Calculated properties

At the LAK level, the lanthanum niobium oxide LaNbO4 in Cmmm (remark: doubtful: it includes the strain energy of another functional's geometry) shows an enthalpy of formation of -3.2 eV atom⁻¹.

At the PBE+D3(BJ) level, HfSSe in P3m1 shows a lowest optical phonon frequency at Γ (imaginary shown as negative) of 108.5 1/cm.

At the PBEsol level, InGaNSb in P3m1 (+1% biaxial strain in the (0001) plane) shows a cell length a of 3.909 Å, a lattice constant c of 6.558 Å, a density ρ of 6.128 g/cm³, an avg. NN distance r_NN of 2.189 Å, a smallest first-neighbour distance of nitrogen of 1.933 Å and a longest N bond length in the first coordination shell of 1.933 Å.

At the GW (G0W0 from PBE) level, rock-salt BaSe in Fm-3m shows a computed energy band gap of 3.0 eV. Experimentally, it has a band gap of 3.7 eV.

According to LDA, the indium gallium aluminum oxide In2GaAlO6 in P-6m2 (-3% uniaxial strain along [11-20]) has a cell volume per atom of 11 Å^3/atom.

At the r²SCAN+D4 level, ordered In0.5Ga0.5S in R3m shows a hole effective mass (harmonic mean over directions) of 0.351 mₑ.

At the WC level, ordered Mg0.75Hg0.25F2 in C2/m (remark: doubtful) shows a hole effective mass (harmonic mean over directions) of 7.001 mₑ.

At the PBEsol level, Cd3ZnS2Se2 in Cmm2 (remark: doubtful) shows a static dielectric constant of 11.

At the PBE level, B2AlP2As in P3m1 (+2.4% uniaxial strain along [0001], other dimensions held) shows an avg. NN distance r_NN of 2.069 Å, a smallest first-neighbour distance of phosphorus of 1.989 Å and a longest P bond length in the first coordination shell of 2.111 Å.

According to optB88-vdW, GaAl2BN4 in P3m1 (at 9 GPa) has a computed direct gap E_g,dir of 3.761 eV.

At the GFN1-xTB (tight binding) level, GaAlAs2 in P1 (P1 order) shows a ΔE vs. Cm order of 0.443 meV atom⁻¹.

According to AM05, TaAl2 intermetallic in P6222 (at 4 GPa) has a DOS within ~0.2 eV of E_F of 0.678 states/eV per atom.

At the LDA level, Sn2PbSi in R3m shows a cell volume per atom of 31 Å^3/atom.

According to r2SCAN, TiTaRuPt intermetallic in Pmmm (remark: doubtful: it includes the strain energy of another functional's geometry) has an enthalpy of formation of -0.6 eV atom⁻¹.

At the LDA level, a two-dimensional structure of GeSb2Te4 (remark: doubtful) shows an electron affinity of 4.3 eV.

At the r²SCAN+rVV10 level, LaPd5 intermetallic in P6/mmm shows an elastic tensor component C33 of 229.2 GPa, an elastic tensor component C44 of 50.51 GPa, an isotropic Poisson ratio (VRH) of 0.349, a longitudinal acoustic velocity (polycrystalline average) of 4.562 km/s, a polycrystalline shear wave velocity of 2.195 km/s and a Debye temperature Θ_D from the average sound velocity of 279.4 K.

According to PBEsol, Si2CGe in P3m1 has a cell length a of 3.439 Å, a lattice constant c of 11.77 Å, a density ρ of 3.880 g/cm³ and an avg. NN distance r_NN of 2.057 Å.

According to SevenNet-0 (machine-learned potential), CePdGa6 intermetallic in P4/mmm (-3% biaxial strain in the (100) plane, other dimensions held) has an energy difference ΔE with respect to the unstrained lattice of 18.85 meV atom⁻¹ and an average in-plane stress (tensile positive) of -5.692 GPa.

According to PBE, W2TeO9 in Cmmm (at 5 GPa) has a cell length a of 7.375 Å, a b of 12.64 Å, a lattice constant c of 3.800 Å, a density ρ of 5.992 g/cm³, an avg. NN distance r_NN of 1.903 Å and a smallest first-neighbour distance of oxygen of 1.900 Å.

According to rev-vdW-DF2, 1T-HfSe2 in P-3m1 has a lowest optical phonon frequency at Γ (imaginary shown as negative) of 94.98 1/cm.

At the PBEsol level, NaCl-type SnSe (+1.6% biaxial strain in the (001) plane) shows a cell volume per atom of 27 Å^3/atom. As measured, unstrained SnSe (Fm-3m) has a volume of 27.27 Å³/atom (diffraction).

At the PBE0 level, zinc-blende GaSb in F-43m (+2% uniaxial strain along [111]) shows a computed energy band gap of 0.8 eV. When unstrained GaSb (sphalerite, F-43m) is measured, the band gap is 0.7 eV.

According to PBE, the tungsten chromium oxide W3CrO12 in Pmm2 (remark: doubtful: it includes the strain energy of another functional's geometry) has an enthalpy of formation of -1.9 eV atom⁻¹.

At the PET-OMat-S+D3(BJ) (machine-learned potential) level, In4TeSe2S in P3m1 shows a Hill-averaged shear modulus G_H of 14.85 GPa, a Hill-averaged Young's modulus of 37.94 GPa, an elastic tensor component C11 of 62.97 GPa, an elastic tensor component C12 of 23.66 GPa, an elastic tensor component C13 of 14.68 GPa and an elastic tensor component C33 of 36.50 GPa.